Compound; Symmetry; measured; Method; Remark; Result
Ag2Al2TeS3; C2; -; HSE06; -; "theoretical least direct gap 2.64 eV; theoretical band gap with spin-orbit coupling 2.54 eV; density 4.35 g/cm³; energy above competing phases 40 meV/atom"
ZnBeSe2; P-4m2, #115; -; HSE06; -; "theoretical least direct gap 3.57 eV; theoretical band gap with spin-orbit coupling 3.40 eV"
CsBC2F8; P21/m, #11; -; HSE06; -; theoretical least direct gap 8.50 eV
CuNbS2; P63mc, #186; -; HSE06; -; "theoretical least direct gap 1.43 eV; theoretical band gap with spin-orbit coupling 0.27 eV"
zinc-blende GaAs; -; band gap = 1.4 eV (cubic, 298 K); HSE06; -; theoretical least direct gap 1.45 eV
BaSm2O4; Pnma; -; HSE06; 4f levels left out; "theoretical least direct gap 4.62 eV; theoretical band gap with spin-orbit coupling 4.61 eV"
Mg2VN3; Cmc21, #36; -; HSE06; -; theoretical least direct gap 3.43 eV
wurtzite-derived CdGeN2; -; -; HSE06; -; theoretical least direct gap 2.31 eV
LiInO2; I41/amd; band gap = 4.0 eV (tetragonal, powder, UV-vis diffuse reflectance); HSE06; -; "theoretical least direct gap 4.10 eV; theoretical band gap with spin-orbit coupling 3.39 eV"
Cu2HgSnTe2Se2; Fmm2; -; HSE06; -; "theoretical least direct gap 0.16 eV; theoretical band gap with spin-orbit coupling 0.05 eV"
KTl4Se2I; I4/mcm, #140; -; HSE06; -; theoretical least direct gap 0.68 eV
Sn6SiO8; F-43m; -; HSE06; -; "theoretical least direct gap 2.62 eV; theoretical band gap with spin-orbit coupling 2.25 eV; density 5.16 g/cm³; energy above competing phases 54 meV/atom"
NaCr3O8; C2/m, #12; -; r2SCAN+U; -; theoretical least direct gap 2.00 eV
SrNdAlO4; Cmcm, #63; -; HSE06; 4f levels left out; theoretical least direct gap 4.59 eV
cubic GeTe; Fm-3m; GeTe (R3m): optical gap = 0.5 eV; HSE06; -; "theoretical least direct gap 0.49 eV; theoretical band gap with spin-orbit coupling 0.34 eV"
tetragonal scheelite BiVO4; -; BiVO4 (pucherite, Pbcn): density = 6.57 g/cm³; HSE06; -; "theoretical least direct gap 3.49 eV; density 7.09 g/cm³; energy above competing phases 25 meV/atom"